First-principles data

Calculations on Mg2Zn5O7 (space group R3m) with r2SCAN+D4 yield a calculated widest gap near the Fermi level of 1.495 eV and a calculated gap between filled and empty levels of 1.495 eV.

With mBJ, we obtain for a neutral S interstitial in ordered PbS0.5Se0.5 (space group #166) (calculated in a cell of 28 atoms) a calculated widest gap near the Fermi level of 0.996 eV and a calculated gap between filled and empty levels of 0.996 eV. When undoped PbS0.5Se0.5 (alloy, Fm-3m) is measured, the band gap is 0.33 eV (300 K).

Calculations on Zn at the Ga position in 2H delafossite CuGaO2 (25% Zn substitution) with PBE yield a calculated widest gap near the Fermi level of 0.408 eV and a calculated gap between filled and empty levels of 0.000 eV. In experiments on undoped CuGaO2 (delafossite), the optical gap is 3.6 eV (direct absorption edge).

Calculations on Mn at the Li position in LiH (space group #166) (-2.4% biaxial strain in the (111) plane, 1/27 doping) with r²SCAN yield a calculated widest gap near the Fermi level of 2.336 eV and a calculated gap between filled and empty levels of 1.382 eV.

Calculations on monoclinic Ga2Se3 with HSE06 yield a calculated widest gap near the Fermi level of 2.042 eV and a calculated gap between filled and empty levels of 2.042 eV. As measured, it has a band gap of 1.98 eV (β, 300 K, electrical).

With PBE, we obtain for a neutral N interstitial in GaAl2BN4 (space group #39) (calculated in a cell of 32 atoms) a calculated widest gap near the Fermi level of 0.994 eV and a calculated gap between filled and empty levels of 0.994 eV.

With r²SCAN, we obtain for Ge at the As position (site 5 of 6) in GaB5As6 (space group #8) (sublattice concentration 1/18) a calculated widest gap near the Fermi level of 0.500 eV and a calculated gap between filled and empty levels of 0.000 eV.

Calculations on ordered W0.25Mo0.75S0.75Se1.25 (space group #156) with r²SCAN yield a calculated widest gap near the Fermi level of 0.472 eV and a calculated gap between filled and empty levels of 0.472 eV.

Calculations on a neutral Sc-on-Al antisite (site 2 of 2) in ScGa3Al2N6 (space group P3m1) (36-atom cell) with LDA yield a calculated widest gap near the Fermi level of 2.615 eV and a calculated gap between filled and empty levels of 2.615 eV.

Calculations on Al substituting for Zn (site 2 of 2) in MgCdZn2O4 (space group Pm) (1 in 8) with PBE+D3(BJ) yield a calculated widest gap near the Fermi level of 0.927 eV and a calculated gap between filled and empty levels of 0.000 eV.

Calculations on a neutral Si interstitial in ordered Zn2Ge0.5Si0.5O4 (space group #82) (calculated in a cell of 28 atoms) with HSE06@PBE yield a calculated widest gap near the Fermi level of 3.277 eV and a calculated gap between filled and empty levels of 3.277 eV.

With RPBE, we obtain for In at the Si position in ordered Si0.5Ge0.5 (space group #156) (sublattice concentration 1/18) a calculated widest gap near the Fermi level of 0.221 eV and a calculated gap between filled and empty levels of 0.000 eV. Experimentally, Si0.5Ge0.5 (alloy, amorphous) has an optical gap of 1.43 eV (film, hydrogenated a-Si,Ge:H, about 50 at.% Ge, magnetron sputtered, Tauc plot).

With LDA, we obtain for neutral Al on the P site in GaAl2PAs2 (space group #156) (calculated in a cell of 24 atoms) (remark: doubtful) a calculated widest gap near the Fermi level of 0.239 eV.

Calculations on zinc-blende ZnSe (space group F-43m) with PBEsol yield a calculated widest gap near the Fermi level of 1.255 eV and a calculated gap between filled and empty levels of 1.255 eV. Experiment gives it a band gap of 2.82 eV (zincblende, 0 K).

Calculations on Sc2ZnO4 (space group #160) with PBE yield a calculated widest gap near the Fermi level of 2.797 eV and a calculated gap between filled and empty levels of 2.797 eV.

Calculations on a neutral vacant O site (site 4 of 4) in ordered YTa0.5Nb0.5O4 (space group #5) (calculated in a cell of 24 atoms) with RPBE yield a calculated widest gap near the Fermi level of 2.716 eV and a calculated gap between filled and empty levels of 0.925 eV.

Calculations on In2Sc2Cd2O7N (space group #6) (middle pair) with HSEsol yield a calculated widest gap near the Fermi level of 1.809 eV, a calculated gap between filled and empty levels of 1.809 eV, a net spin moment of the cell of 2 μB and a largest spin moment on one atom of 0.623 μB.

With WC, we obtain for GeSi2N4 (space group #6) a calculated widest gap near the Fermi level of 3.620 eV and a calculated gap between filled and empty levels of 3.620 eV.

With PBEsol, we obtain for ZnGeN2 (space group #166) a calculated widest gap near the Fermi level of 0.747 eV and a calculated gap between filled and empty levels of 0.747 eV. In the lab, ZnGeN2 (orthorhombic, Pna21) shows a band gap of 3.3 eV.

Calculations on Ta at the W position (site 2 of 2) in ordered Mg0.5Zn0.5WO4 (space group #3) (sublattice concentration 1/4) with PBE yield a calculated widest gap near the Fermi level of 3.051 eV and a calculated gap between filled and empty levels of 0.000 eV.

Calculations on O substituting for N (next to 1 Si) in ZnSiN2 (space group R3m) (1 in 14) with PBE yield a calculated widest gap near the Fermi level of 0.767 eV and a calculated gap between filled and empty levels of 0.000 eV.

With HSE06, we obtain for neutral Br on the Li site in NaCl-type LiBr (calculated in a cell of 54 atoms) a calculated widest gap near the Fermi level of 2.816 eV and a calculated gap between filled and empty levels of 2.630 eV. Experiment gives undoped LiBr (rock salt, Fm-3m) a band gap of 7.6 eV (mostly low-temperature values).

With r²SCAN, we obtain for Si substituting for N (next to 3 Al and 1 In) in InAlN2 (space group Cm) (under +1% of biaxial strain in the (10-10) plane (on the ordered crystal's own axes), 1 in 16) a calculated widest gap near the Fermi level of 0.701 eV and a calculated gap between filled and empty levels of 0.000 eV. Experimentally, Al0.5In0.5N (alloy, wurtzite, P63mc) has an optical gap of 2.56 eV (film, sputtered on sapphire, degenerate n-type 10^20-10^21 cm-3, Burstein-Moss shifted).

Calculations on a neutral Ga vacancy (site 2 of 3) in InGa3S4 (space group P3m1) (32-atom cell) with HSE06 yield a calculated widest gap near the Fermi level of 1.242 eV, a calculated gap between filled and empty levels of 0.000 eV, a net spin moment of the cell of 0.977 μB and a largest spin moment on one atom of 0.097 μB.

With PBE, we obtain for neutral In on the Ga site (site 1 of 2) in ordered In0.5Ga0.25Al0.25N (space group #8) (calculated in a cell of 32 atoms) a calculated widest gap near the Fermi level of 0.534 eV and a calculated gap between filled and empty levels of 0.534 eV.

Calculations on MoSeS (space group #164) (+3.6% biaxial strain in the (0001) plane, indexed on the ordered cell) with MS2 yield a calculated widest gap near the Fermi level of 0.473 eV and a calculated gap between filled and empty levels of 0.473 eV. As measured, MoSeS (P3m1) has an optical gap of 1.68 eV (film, 1 layer, photoluminescence).

Calculations on InGaO3 (space group Cm) with PBE yield a calculated widest gap near the Fermi level of 1.127 eV and a calculated gap between filled and empty levels of 1.127 eV. In experiments on InGaO3 (β-Ga2O3 type, C2/m), the band gap is 3.3 eV (approximate).

Calculations on SrCaTi2O6 (space group I-42m) with PBE0+D3(BJ)-ATM yield a calculated widest gap near the Fermi level of 4.495 eV and a calculated gap between filled and empty levels of 4.495 eV.

With PBEsol, we obtain for a neutral Sn vacancy (6-fold site) in Sn2SO3 (space group R-3m) (24-atom cell) a calculated widest gap near the Fermi level of 1.838 eV and a calculated gap between filled and empty levels of 0.000 eV.

Calculations on a neutral vacant Al site (site 5 of 6) in Al6PAs2Sb3 (space group #6) (calculated in a cell of 48 atoms) with optB86b-vdW yield a calculated widest gap near the Fermi level of 0.276 eV and a calculated gap between filled and empty levels of 0.000 eV.

Calculations on a neutral N vacancy (site 3 of 6) in InScN2 (space group Cm) (36-atom cell) with r²SCAN yield a calculated widest gap near the Fermi level of 1.384 eV and a calculated gap between filled and empty levels of 0.402 eV.

Calculations on ordered In0.5Ga0.5As0.5Sb0.5 (space group #160) with B3LYP yield a calculated widest gap near the Fermi level of 0.808 eV and a calculated gap between filled and empty levels of 0.808 eV.